Simulation summary

crystal & space group & system & functional & remark & result & observed \\
\hline
RuIrO4 (ruthenium iridium oxide) & Cmmm, no. 65 & (010)-plane biaxial strain: -1.6% & r²SCAN & - & lattice constant a 6.245 Å; b lattice parameter 6.413 Å; lattice constant c 3.098 Å; theoretical density 9.564 g/cc; ⟨dNN⟩ 1.937 Å; longest Ir–neighbour distance in the first coordination sphere 1.972 Å & - \\
rock-salt scandium mononitride & Fm-3m, no. 225 & - & HSE & - & calculated Eg 0.91 eV & band gap = 0.9 eV \\
B27-titanium monoboride & - & (001)-plane biaxial strain: +1% & GGA-PBEsol & - & near-Fermi-level density of states (DOS, window half-width ≈ 0.2 eV) 0.502 states/eV per atom; strain energy per atom 2.806 meV per atom; average in-plane stress (tensile positive) 5.316 GPa & - \\
P (elemental phosphorus) & Cmce, no. 64 & (010)-plane biaxial strain: +0.8% & PBE+D4 & - & average volume per atom 18.0 Å³/atom & unstrained P (Cmce): volume = 19.03 Å³/atom (293 K, diffraction) \\
Rb2Se5 (rubidium selenide) & P212121, no. 19 & cell parameters taken from Cs2Se5 & HSE06@PBE & - & calculated Eg 1.81 eV & - \\
Y6AlN7 (yttrium aluminum nitride) & C2/m, no. 12 & - & HSE06+D3(BJ)-ATM & - & calculated Eg 1.34 eV & - \\
TiN (titanium mononitride) & Fm-3m, no. 225 & cell parameters taken from HfN & GGA-PBEsol & - & stiffness matrix element C44 132.6 GPa; Poisson's ratio (Voigt–Reuss–Hill average) 0.142; speed of sound (longitudinal, polycrystalline) 7.366 km s⁻¹; vt (polycrystal) 4.758 km s⁻¹; Debye temperature (elastic) 690.0 K & unstrained TiN (B1, Fm-3m): Debye temperature = 636 K (calorimetric, computed per mole of metal atoms, not per mole of all atoms, low-temperature specific heat); unstrained TiN (cubic, Fm-3m): Poisson's ratio = 0.19 \\
ordered In0.5Sc0.5N & P3m1, no. 156 & - & HSE06+D3(BJ) & - & calculated Eg 2.20 eV & - \\
NaBe2Ge2 (sodium beryllium germanide) & P4/nmm, no. 129 & cell parameters taken from CaBe2Ge2 & WC & - & near-Fermi-level density of states (DOS, window half-width ≈ 0.2 eV) 0.293 states/eV per atom & - \\
alpha-ThSi2-type strontium disilicide & - & [001] axis strained uniaxially by -2.4% & r²SCAN & - & strain averaged over the two transverse directions 0.653 % & - \\
Cr3C2N & P-62m, no. 189 & +1.6% (0001) biaxial strain, out-of-plane dimension fixed & GGA-PBE & doubtful & ⟨dNN⟩ 2.044 Å; shortest Cr–X distance (X in the first shell) 2.040 Å; longest Cr–neighbour distance in the first coordination sphere 2.052 Å & - \\
BiSb (bismuth antimonide) & R3m, no. 160 & - & MACE-MPA-0 (machine-learned potential) & doubtful: it relaxed to a cell whose proportions differ from the given one's by over 8%; without LO-TO splitting & highest Γ-point phonon frequency 132 cm-1 & - \\
Ga4Te2SeS & P3m1, no. 156 & - & r2SCAN+D3(BJ) & - & calculated Eg 0.48 eV & - \\
HfW intermetallic & P4/mmm, no. 123 & cell parameters taken from TiW & GGA-PBEsol & - & calculated Eg 0.00 eV & - \\
antifluorite dirubidium selenide & - & +2.4% (110) biaxial strain, out-of-plane dimension fixed & GGA-PBEsol & - & calculated Eg 1.61 eV & - \\
B2S2Te & I41md & at 3 GPa & HSE06@PBE & - & calculated Eg 2.71 eV & - \\
MgTiO3 (magnesium metatitanate) & Pm-3m, no. 221 & - & GGA-PBEsol & - & bulk modulus B0 194 GPa & MgTiO3 (R-3): bulk modulus = 161 GPa (single crystal, high-pressure single-crystal X-ray diffraction) \\
PbGeSTe & Pmmn & on the lattice of PbSnSTe & r²SCAN & - & calculated min. direct gap 0.845 eV & - \\
CuAuO2 (copper gold oxide) & R-3m, no. 166 & at a pressure of 8 GPa & GGA-PBE & doubtful & magnetization M 0.28 μB per atom & - \\
hexagonal diplatinum silicide & - & (0001)-plane biaxial strain: -4.5% & LDA & - & near-Fermi-level density of states (DOS, window half-width ≈ 0.2 eV) 0.218 states/eV per atom & - \\
Be2NbScSi2 (beryllium niobium scandium silicide) & P-3m1, no. 164 & at a pressure of 4 GPa & LDA & - & near-Fermi-level density of states (DOS, window half-width ≈ 0.2 eV) 0.183 states/eV per atom & - \\
RuMo5N6 & P-3m1 & - & GGA-PBE & - & near-Fermi-level density of states (DOS, window half-width ≈ 0.4 eV) 0.610 states/eV per atom & - \\
Mn3AgN & P-4m2 & - & GGA-PBEsol & - & average volume per atom 11.6 Å³/atom & Mn3AgN (Pm-3m): volume = 12.99 Å³/atom (diffraction) \\
LiAl3 intermetallic & P63/mmc, no. 194 & cell parameters taken from LiZn3 & GGA-PBE & doubtful & near-Fermi-level density of states (DOS, window half-width ≈ 0.2 eV) 0.342 states/eV per atom & - \\
KEuHfWO6 & F-43m, no. 216 & - & PW91+U & - & highest spin moment of any atom 6.736 μB & - \\
Mg2Hg2OF6 & Pmmn & - & SevenNet-l3i5 (machine-learned potential) & - & E_form -2.29 eV atom⁻¹ & - \\
Fe2CoNiB4 & Pm & - & GGA-PBEsol & - & E_form -0.44 eV atom⁻¹ & - \\
InGaAl2P4 (indium gallium aluminum phosphide) & P-42m, no. 111 & - & GGA-PBE & - & static dielectric constant 12.0 & - \\
ZnGeN2 (zinc germanium dinitride) & Pna21, no. 33 & cell parameters taken from ZnSiN2 & rSCAN & - & CBM effective mass 0.23 m_0 & - \\
TaMoSe4 (tantalum molybdenum selenide) & - & sheet, uniaxial strain εyy = +1%, y in-plane and ⊥ shortest lattice vector & r²SCAN & - & lattice constant a 3.398 Å; b lattice parameter 5.970 Å; ⟨dNN⟩ 2.561 Å; vertical height h between the lowest and highest atoms 3.319 Å; shortest Se–X distance (X in the first shell) 2.554 Å; longest Se–neighbour distance in the first coordination sphere 2.601 Å & - \\
Al3AsSb2 & P3m1, no. 156 & - & GGA-PBEsol & - & lowest zone-center optical phonon frequency (negative if imaginary) 32.68 cm-1 & - \\
Mg4ZnO5 & R-3m & - & GGA-PBEsol & doubtful: it includes the strain energy of another functional's geometry & E_form -2.53 eV atom⁻¹ & - \\